DFT results

Sc2SbTe (P-6m2) (on the lattice of Sc2SbSe) was studied in r2SCAN meta-GGA, where its phonon-limited basal-plane resistivity at 300 K equals 20.15 micro-ohm cm, its phonon-limited resistivity along the c axis at 300 K equals 14.46 micro-ohm cm, its EPC constant λ equals 0.172 and its electron mean free path (EMFP) at 300 K equals 11.71 nm.
Within HSE06 hybrid DFT, monoclinic Al4N2PSb (No. 6) (uniaxial ε_[001] = +1.5%, ε⊥ = 0) is found to have an electronic DOS in a window of about ±0.2 eV centered on the Fermi energy of 0.096 states/eV per atom.
Measurements on unstrained Si (Fd-3m) find a volume of 20.02 Å³/atom (diffraction). hexagonal diamond elemental silicon (No. 194) ((11-20)-plane biaxial strain: -2%) was studied in spline MEAM (force field), where its volume per atom equals 19 Å³/atom.
rhombohedral magnesium hafnium nitride (MgHfN2) (No. 166) was studied in DFT (PBEsol), where its VRH shear modulus G equals 142.3 GPa, its VRH-averaged elastic modulus E equals 344.0 GPa, its stiffness matrix element C11 equals 464.4 GPa, its stiffness matrix element C12 equals 100.1 GPa and its stiffness matrix element C13 equals 71.79 GPa.
Ca4P2ClBr (P2/m) was studied in GAM, where its vt (polycrystal) equals 2.774 km s⁻¹ and its elastic-constant Debye temperature TD equals 305.5 K.
Within DFT (PBEsol), monoclinic scandium gallium silicide (Sc4Ga3Si5) (No. 8) is found to have a vt (polycrystal) of 3.661 km s⁻¹ and an elastic-constant Debye temperature TD of 472.3 K.
rhombohedral Ba2La4S7O (No. 160) was studied in r2SCAN meta-GGA, where its CBM effective mass equals 0.71 mₑ.
Within HSE06 hybrid DFT, MgZn4SSe4 (R3m) is found to have a calculated band gap Eg of 2.6 eV.
Within DFT (PBEsol), tetragonal barium copper oxide (BaCu2O2) (No. 141) (under +4.5% shear between [001] and [100]) is found to have a strain energy Es of 1.735 meV atom⁻¹ and a shear stress component of 0.778 GPa.
In experiments on BeO (α, P63mc), the formation enthalpy is -598.73 kJ/mol, or -3.1027 eV/atom (298 K). tetragonal beryllium monoxide (BeO) (No. 136) was studied in r2SCAN+rVV10, where its formation energy equals -3.0 eV atom⁻¹.
orthorhombic strontium copper indium sulfide (SrCuInS3) (No. 63) was studied in MACE-MPA-0 (machine-learned potential) (remark: without LO-TO splitting), where its highest phonon wavenumber at q = 0 (without LO–TO splitting) equals 268 1/cm.
monoclinic zirconium nickel silicide (Zr2NiSi) (No. 11) was studied in r2SCAN+rVV10, where its electronic DOS in a window of about ±0.2 eV centered on the Fermi energy equals 0.858 states/eV per atom.
cubic LiTaOsPb intermetallic (No. 216) was studied in r2SCAN meta-GGA, where its CBM effective mass equals 0.49 mₑ.
trigonal GaB2P3 (No. 156) (under 16 GPa pressure) was studied in DFT (PBEsol), where its volume per atom equals 13 Å³/atom.
Ge2BiSbSe6 (R3) was studied in MACE-MPA-0+D3(BJ) (machine-learned potential), where its VRH shear modulus G equals 10.54 GPa, its VRH-averaged elastic modulus E equals 27.27 GPa, its highest Γ-point phonon frequency of the simulation cell equals 295.4 1/cm, its ΔH_mix relative to GeBiSe3 (R-3) and GeSbSe3 (R-3) equals 1.379 meV atom⁻¹ and its νH equals 0.294.
orthorhombic magnesium cadmium mercury telluride (Mg2Cd2HgTe5) (No. 44) was studied in r2SCAN meta-GGA, where its harmonic average of the effective mass of holes over crystal directions equals 0.283 mₑ.
Within MACE-MPA-0 (machine-learned potential), trigonal Ag2SbGaO4 (No. 164) is found to have a lowest zone-centre optic mode frequency (negative when imaginary) of 24.15 1/cm.
tetragonal LuScZnIn intermetallic (No. 139) ((110)-plane biaxial strain: +3%) was studied in r2SCAN meta-GGA, where its electronic DOS in a window of about ±0.2 eV centered on the Fermi energy equals 0.670 states/eV per atom, its strain energy Es equals 10.37 meV atom⁻¹ and its mean biaxial stress (tension positive) equals 2.617 GPa.
Within LDA (VWN), tetragonal HfAu5Al4 intermetallic (No. 123) is found to have a calculated band gap Eg of 0.0 eV.
rhombohedral Ti2NSb (No. 160) was studied in DFT-LDA, where its volume per atom equals 14 Å³/atom.
Within DFT (PBEsol), monoclinic PtCu3 intermetallic (No. 12) (at the lattice parameters of PtAu3) is found to have a lowest zone-centre optic mode frequency (negative when imaginary) of 32.96 1/cm.
Within r2SCAN meta-GGA, monoclinic zinc molybdenum oxide (ZnMoO4) (No. 13) is found to have a lowest zone-centre optic mode frequency (negative when imaginary) of 90.77 1/cm.
trigonal GaAl3SbAs3 (No. 156) was studied in DFT (PBEsol), where its stiffness matrix element C44 equals 28.19 GPa, its νH equals 0.276, its empirical-model Hv equals 5.133 GPa, its longitudinal acoustic velocity (polycrystalline average) equals 5.092 km s⁻¹, its vt (polycrystal) equals 2.830 km s⁻¹ and its elastic-constant Debye temperature TD equals 323.9 K.
trigonal Sn3GeS2Se6 (No. 156) ((0001)-plane biaxial strain: +1.6%) was studied in r2SCAN+D3(BJ), where its calculated band gap Eg equals 0.4 eV.
monoclinic BaSrAu4 intermetallic (No. 12) was studied in DFT (PBEsol), where its electronic DOS in a window of about ±0.4 eV centered on the Fermi energy equals 0.372 states/eV per atom.
Within r2SCAN meta-GGA, orthorhombic Nb2Pd intermetallic (No. 69) ((100)-plane biaxial strain: +1%) is found to have a cell parameter a of 3.542 Å, a b lattice parameter of 4.342 Å, a cell length c of 13.17 Å, a ρ_calc of 9.582 g/cc, an average nearest-neighbor distance of 2.785 Å and a minimum first-shell distance around Nb of 2.785 Å.
tetragonal CdSnBi2 intermetallic (No. 122) was studied in SCAN (remark: doubtful: it includes the strain energy of another functional's geometry), where its formation energy equals 0.0 eV atom⁻¹.
Within DFT (PBEsol), trigonal Ca2GeSe3 (No. 164) is found to have a calculated band gap Eg of 1.5 eV.
Within r2SCAN meta-GGA, In4NAs2P (P3m1) is found to have a volume per atom of 24 Å³/atom.
rhombohedral PbP2Te4 (No. 166) was studied in sX-LDA, where its calculated direct gap Eg,dir equals 0.700 eV.
Within r2SCAN meta-GGA, trigonal BaCaCd2Ag2 intermetallic (No. 164) (at the lattice parameters of BaCaAu2Ag2) is found to have a resistivity ρ at 300 K of 26 micro-ohm cm.
Within r2SCAN meta-GGA, TaNb3Mo3Pt (Pmmm) is found to have a volume per atom of 17 Å³/atom.